In the lab, unstrained CuGeO3 (Pmma) shows a volume of 11.98 Å³/atom (diffraction). At the CHGNet 0.3.0+D3(BJ) (machine-learned potential) level, orthorhombic CuGeO3 (space group Pmma) (uniaxially strained by -1.5% along [010]) (remark: not the ground state) shows a volume of 11.8 Å³/atom.

According to r²SCAN, monoclinic AsGe5Nb3 (space group C2) has a volume of 16.2 Å³/atom.

At the r²SCAN level, monoclinic BiK2Te4Y (space group P2/m) shows a volume of 36.5 Å³/atom.

Experiment gives PtS2 (P-3m1) a volume of 18.26 Å³/atom (diffraction). According to DFT-LDA, 1T-PtS2 (space group P-3m1) (remark: doubtful: it relaxed to a cell whose proportions differ from the given one's by over 8%) has a volume of 16.7 Å³/atom.

Experimentally, KNbO3 (P4mm) has a volume of 12.98 Å³/atom (diffraction). At the SevenNet-l3i5 (machine-learned potential) level, rhombohedral perovskite KNbO3 shows a volume of 13.7 Å³/atom.

At the SevenNet-0 (machine-learned potential) level, orthorhombic B4Ca2Pt2Rh3 (space group Fmmm) shows a volume of 14.3 Å³/atom.

At the MACE-MPA-0 (machine-learned potential) level, PdAgN2 (space group P63/mmc) shows a volume of 13.2 Å³/atom.

At the r2SCAN+rVV10 level, CoFBr (space group P21/m) shows a volume of 18.5 Å³/atom.

In experiments on unstrained MnSi (P213), the volume is 11.82 Å³/atom (diffraction). According to PET-OMat-S (machine-learned potential), B20 MnSi (space group P213) ((001) biaxial strain, ε = +1.5%) has a volume of 11.8 Å³/atom.

According to r2SCAN-L, tetragonal InMgPt2 (space group I4/mmm) ((001) biaxial strain, ε = -3%) has a volume of 16.3 Å³/atom.

According to GGA-PBEsol, MgHg4STe4 (space group I-4m2) (at 1.5 GPa) has a volume of 31.3 Å³/atom.

At the r2SCAN+D3(BJ) level, cubic Ba4O3 (space group P-43m) ((111) biaxial strain, ε = +2.4%) shows a volume of 32.1 Å³/atom.